Q: What does r2SCAN+D4 give for NbTe5 in P21/m?
A: The average volume per atom is 32.7 Å³/atom.

Q: What does r²SCAN give for Sc2Ga in P63/mmc (no spin)?
A: The average volume per atom is 20.3 Å³/atom.

Q: What does r²SCAN give for La2NiP in P2_1/m, monoclinic?
A: The average volume per atom is 23.7 Å³/atom.

Q: What does r²SCAN give for Mg3Ru2O7 in C2/m?
A: The average volume per atom is 11.5 Å³/atom.

Q: What does r2SCAN+U give for LaMn3O12V4 in Im-3, cubic?
A: The average volume per atom is 10.5 Å³/atom.

Q: What does r2SCAN+rVV10 give for pirquitasite (silver zinc tin sulfide) in I-4, tetragonal?
A: The average volume per atom is 22.6 Å³/atom.

Q: What does r2SCAN+rVV10 give for cubic yttria?
A: The average volume per atom is 14.8 Å³/atom.
In the lab, it shows a volume of 14.81 Å³/atom (diffraction).

Q: What does r2SCANh give for Ag8B8CdO32Zn15 in I-4, tetragonal?
A: The average volume per atom is 10.4 Å³/atom.

Q: What does r²SCAN give for Gd3ScMo6O24 in P1?
A: The average volume per atom is 13.4 Å³/atom.

Task: estimate the r²SCAN result for Gd3YO6 in R-3.
Answer: average volume per atom 15.6 Å³/atom

Task: estimate the r²SCAN result for F8SrY2 in C2/m, monoclinic.
Answer: average volume per atom 13.2 Å³/atom

Q: What does r²SCAN give for half-Heusler NbRuSb in F-43m?
A: The average volume per atom is 19.5 Å³/atom.

Task: estimate the r²SCAN result for Ba2BiO6Ta in C2/m, monoclinic.
Answer: average volume per atom 15.8 Å³/atom

Q: What does r2SCAN+U give for calcite-type vanadium borate in R-3c, rhombohedral?
A: The average volume per atom is 9.0 Å³/atom.
As measured, it has a volume of 8.64 Å³/atom (diffraction).

Q: What does r²SCAN give for CdIn3Zr2 in Cmmm, orthorhombic?
A: The average volume per atom is 21.8 Å³/atom.

Task: estimate the r²SCAN result for BaBiO6SbSr in R3, rhombohedral.
Answer: average volume per atom 15.3 Å³/atom